PBEsol predicts that Ta3NbW2 (space group P4/mmm) has a formation energy of -0.1 eV/atom.
PBEsol on HSE06 bands with spin–orbit coupling predicts that scandium indium aluminum nitride (ScInAlN3) (space group #156) (-1% biaxial strain parallel to (0001)) has an electron mobility at 300 K (mean over directions) of 204.0 cm²/(V s), an electron mobility at 300 K (in the strained plane, on average) of 211.7 cm²/(V s), an electron mobility at 300 K (normal to the strained plane) of 188.7 cm²/(V s), a hole mobility at 300 K (mean over directions) of 66.20 cm²/(V s), a hole mobility at 300 K (in the strained plane, on average) of 57.14 cm²/(V s) and a hole mobility at 300 K (normal to the strained plane) of 84.33 cm²/(V s).
PBEsol gives Sc2NbZn intermetallic (space group #123) a volume of 19 Å³/atom.
PBEsol predicts that CdIn4P4Se (space group R3m) has a formation energy of -0.3 eV/atom.
PET-OMat-S (machine-learned potential) predicts that BaMgAsH (space group P3m1) has a formation energy of -0.8 eV/atom.
BEEF-vdW predicts that potassium calcium hafnium sulfide (K2CaHfS4) (space group #10) has a mean electron effective mass of 0.63 m_e.
DD-r²SCANH+SOC predicts that LaHfSbO6 (space group #149) has a theoretical smallest direct gap of 6.465 eV.
r²SCAN+D4 predicts that enargite-type copper thiophosphate (-0.8% biaxial strain parallel to (001)) has a theoretical smallest direct gap of 1.523 eV.
HSE06 predicts that CoNiZn2 intermetallic (space group #123) has a formation energy of 0.0 eV/atom.
SevenNet-l3i5+D3(BJ) (machine-learned potential) predicts that SiSe2 (space group Ibam) (at 2 GPa) has a volume of 24 Å³/atom. Experimentally, SiSe2 (Ibam) at ambient pressure has a volume of 28.25 Å³/atom (diffraction).
r²SCAN+SOC gives tungsten hafnium silicide (WHfSi2) (space group #11) a volume of 15 Å³/atom.
PBEsol predicts that Sn4MgSe2Te3 (space group #160) has a density of 6.142 g/cm³, a mean distance to the nearest neighbour of 2.987 Å, a lattice constant a of 4.303 Å, a lattice constant c of 52.60 Å and a mean distance from the Sn site to its 6 nearest neighbours of 3.077 Å.